First-principles data

At the DFT (r2SCAN) level, trigonal CaS4Te2Zn5 in P3m1, No. 156 shows a formation energy per atom of -0.89 eV atom⁻¹. At the DFT (PBEsol) level, GaInS2 in R3m shows an incompressibility of 48 GPa. At the DFT (PBEsol) level, tetragonal intermetallic MgCo in P4/mmm, No. 123 shows an average volume per atom of 13.7 Å³/atom. As measured, MgCo (Fd-3m) has a volume of 15.57 Å³/atom (diffraction). According to DFT (LDA), PbHg3ZnTe5 in R3m has a formation energy per atom of -0.15 eV atom⁻¹. At the DFT (r2SCAN) level, Ag4Au2TaNbSe8 in P-4m2 shows a direction-averaged optical dielectric constant of 5.796 and a polarization-averaged long-wavelength refractive index of 2.408. According to DFT (LDA), rhombohedral AsGa2In3N4 in R3m, No. 160 (+0.75% [0001] uniaxial strain) has a density of electronic states g(E) within roughly 0.2 eV on either side of the Fermi level of 0.038 states/eV per atom. According to DFT (PBEsol), tetragonal intermetallic MoFe8 in I4/mmm, No. 139 (remark: doubtful; without LO-TO splitting) has a highest-frequency Γ mode without LO–TO splitting of 319 cm^-1. According to DFT (r2SCAN), tetragonal Ag2BaSe4Si in I-42m, No. 121 ((001)-plane biaxial strain: +1.5%, cell clamped out of plane) (remark: without LO-TO splitting) has a highest-frequency Γ mode without LO–TO splitting of 398 cm^-1. At the DFT (r2SCAN) level, rhombohedral BiInO6SbSc in R3, No. 146 (pressurized to 2 GPa) (remark: without LO-TO splitting) shows a highest-frequency Γ mode without LO–TO splitting of 690 cm^-1. At the HSEsol level, tetragonal titanium zinc silicide (TiZn2Si) in P4/mmm, No. 123 ((001) plane strained biaxially by +1%) (remark: without LO-TO splitting) shows a highest-frequency Γ mode without LO–TO splitting of 331 cm^-1. At the PET-MAD-S 1.6 (machine-learned potential) level, AuSnSb in P3m1 (at 1.5 GPa) (remark: doubtful: it relaxed to a cell whose proportions differ from the given one's by over 8%) shows an average volume per atom of 24.7 Å³/atom. At the r²SCAN+D3(BJ)-ATM level, Cd3Zn2S4Se in R3m (-0.5% uniaxial strain along [11-20]) shows an E_strained − E_unstrained of 0.106 meV per atom and a stress along the uniaxial loading direction (positive for tension) of -0.293 GPa. At the hybrid DFT (HSE06) level, tetragonal intermetallic FeCd2Ag in P4/mmm, No. 123 ((001) plane strained biaxially by +2%) (remark: doubtful) shows an average volume per atom of 18.4 Å³/atom. At the PET-MAD-S 1.6 (machine-learned potential) level, TaNbBi2 in Pmm2 (+2% biaxial strain in the (010) plane, other dimensions held) shows an E_strained − E_unstrained of 14.30 meV per atom and an average in-plane normal stress (+ tensile, − compressive) of 4.768 GPa. According to DFT (LDA), rhombohedral ordered BaS0.5Te0.5 in R-3m, No. 166 has an average volume per atom of 35.6 Å³/atom. At the LC-ωPBE+SOC level, rhombohedral S6Se2Sn3Zr in R-3m, No. 166 (at the lattice parameters of TiSn3S6Se2) shows a calculated direct gap E_g,dir of 5.709 eV. According to DFT (PBEsol), tetragonal cadmium arsenide (CdAs2) in I4122, No. 98 (-2.25% [110] uniaxial strain) has an E_strained − E_unstrained of 2.438 meV per atom and a stress along the uniaxial loading direction (positive for tension) of -1.413 GPa. According to DFT (PBEsol), Cs2Pb2I4ClBr in Amm2 has a hole effective mass (harmonic mean over directions) of 0.189 m_e and a Γ-point frequency of the computational cell's topmost phonon branch of 184.5 cm^-1. According to HSE03+SOC, orthorhombic intermetallic WRuCu2 in Ama2, No. 40 (remark: doubtful) has a density of electronic states g(E) within roughly 0.2 eV on either side of the Fermi level of 0.531 states/eV per atom. According to hybrid DFT (HSE06), monoclinic HNa2PS4 in Cm, No. 8 has a formation energy per atom of -0.72 eV atom⁻¹. According to DFT (r2SCAN), orthorhombic Ca2O4Si in Pbam, No. 55 has an electron effective mass m* of 0.53 m_e. At the MACE-MPA-0 (machine-learned potential) level, trigonal intermetallic W2AgCuAl8 in P312, No. 149 shows a lowest zone-centre optic mode frequency (negative when imaginary) of 80.92 cm^-1. According to HSEsol, orthorhombic ordered Sn0.5Ge0.5S2 in Cmmm, No. 65 has a lowest zone-centre optic mode frequency (negative when imaginary) of -92.17 cm^-1. At the PBEsol+D3(BJ) level, cubic calcium magnesium selenide (CaMg7Se8) in F-43m, No. 216 (remark: doubtful) shows a hole effective mass (harmonic mean over directions) of 2.463 m_e. At the hybrid DFT (HSE06) level, MgSc3Ru2 in P4/mmm shows a density of electronic states g(E) within roughly 0.2 eV on either side of the Fermi level of 0.584 states/eV per atom. At the DFT (PBEsol) level, TaSb2 in P4/nmm shows an average volume per atom of 22.2 Å³/atom. According to DFT (PBEsol), trigonal BBrO3Sn2 in P321, No. 150 has a static ε_r of 16.4. According to r²SCAN+SOC, MoTi5N6 in P4/mmm has a density of electronic states g(E) within roughly 0.4 eV on either side of the Fermi level of 0.470 states/eV per atom. According to r²SCAN+rVV10, hexagonal zirconium tantalum arsenide (ZrTaAs2) in P-6m2, No. 187 has a formation energy per atom of -0.82 eV atom⁻¹. At the SCAN level, L10 MnPt ((110) plane strained biaxially by +1.5%) shows a density of electronic states g(E) within roughly 0.4 eV on either side of the Fermi level of 0.351 states/eV per atom and a maximum spin magnetic moment on a single atom of 4.042 Bohr magnetons. Experiment gives unstrained MnPt (tetragonal, P4/mmm) an ordered moment of 4.3 μB (for Mn, 290 K). According to hybrid DFT (HSE06), Na2HgSiTe4 in I-42m has a formation energy per atom of -0.49 eV atom⁻¹. According to rev-vdW-DF2, tetragonal As2La2O2PdZn in P-4m2, No. 115 (-0.8% [100] uniaxial strain) has a density of electronic states g(E) within roughly 0.2 eV on either side of the Fermi level of 0.451 states/eV per atom.